{"compound": "half-Heusler SnNiTi", "method": "PBEsol", "G_Hill [GPa]": 73.94, "Hill Young's modulus EH [GPa]": 188.2, "elastic modulus C11 [GPa]": 244.2, "elastic modulus C12 [GPa]": 85.17, "elastic modulus C44 [GPa]": 70.43, "experimental value": "shear modulus = 67.5 GPa (half-Heusler, isotropic polycrystal, printed as c44, RUS), Young's modulus = 171.6 GPa"}
{"compound": "FeLaCN", "space_group": "P4/nmm, no. 129", "system": "at a pressure of 15 GPa", "method": "PBEsol", "computed VBM–CBM gap [eV]": 0.00}
{"compound": "Sn4VTe10", "space_group": "P-3m1, no. 164", "system": "under uniaxial strain of -3% in the [11-20] direction", "method": "TASK", "D(E) averaged from about 0.4 eV below to about 0.4 eV above EF [states/eV per atom]": 0.554, "spin polarization ratio near the Fermi energy [%]": 17.03, "maximum local spin moment [μ_B]": 2.413}
{"compound": "CCl3F3Si", "space_group": "C2/m, no. 12", "system": "at a pressure of 1 GPa", "method": "DSH", "computed smallest direct gap [eV]": 10.58}
{"compound": "Ga3In4P6Sb", "space_group": "R3m, no. 160", "method": "r²SCAN", "G_Hill [GPa]": 37.59, "Hill Young's modulus EH [GPa]": 95.42, "elastic modulus C11 [GPa]": 123.5, "elastic modulus C12 [GPa]": 44.38, "elastic modulus C13 [GPa]": 36.25, "elastic modulus C33 [GPa]": 139.8}
{"compound": "CoIr9Ru2", "space_group": "P4/mmm, no. 123", "system": "+2.4% (001) biaxial strain", "method": "PET-OMat-S (machine-learned potential)", "mean atomic volume [Å³/atom]": 14.5}
{"compound": "MoWRuO8", "space_group": "Cm, no. 8", "system": "-0.75% (100) biaxial strain", "method": "LDA", "D(E) averaged from about 0.4 eV below to about 0.4 eV above EF [states/eV per atom]": 0.246}
{"compound": "Cu2AgPt", "space_group": "Pmm2, no. 25", "method": "LDA", "D(E) averaged from about 0.2 eV below to about 0.2 eV above EF [states/eV per atom]": 0.360}
{"compound": "Zn2PbCs2S4", "space_group": "C2/m, no. 12", "system": "+1.6% (001) biaxial strain", "method": "SCAN", "directional harmonic mean hole mass ⟨1/mh*⟩⁻¹ [m0]": 1.237}
{"compound": "BiNbO4", "space_group": "I41/a", "method": "PBEsol", "mean atomic volume [Å³/atom]": 13.2, "experimental value": "BiNbO4 (P-1): volume = 13.55 Å³/atom (diffraction)"}
{"compound": "PtZnLa2O6", "space_group": "C2/m, no. 12", "method": "PBEsol", "remark": "without LO-TO splitting", "highest Γ-point phonon frequency [cm⁻¹]": 654}
{"compound": "TaHfAlO6", "space_group": "P42nm, no. 102", "system": "lattice fixed to that of AlGeTaO6", "method": "r²SCAN", "mean NN distance [Å]": 1.874, "average distance from the Hf site to its 6 nearest neighbors [Å]": 2.013}
{"compound": "C4H16B5NO11", "space_group": "P1, no. 1", "system": "-1.5% (001) biaxial strain", "method": "PBEsol+D3", "electron effective mass m* [m0]": 0.73}
{"compound": "Cd3MgSSe3", "space_group": "P3m1, no. 156", "method": "PET-OMat-S (machine-learned potential)", "remark": "without LO-TO splitting", "highest Γ-point phonon frequency [cm⁻¹]": 290}
{"compound": "Au2ZnSiSe4", "space_group": "Pmn21", "system": "-1% uniaxial strain along [001]", "method": "Hartree-Fock", "computed VBM–CBM gap [eV]": 7.79}
{"compound": "Ni2TiSi6", "space_group": "P-3m1, no. 164", "system": "-2% (0001) biaxial strain", "method": "PBEsol", "mean atomic volume [Å³/atom]": 13.6}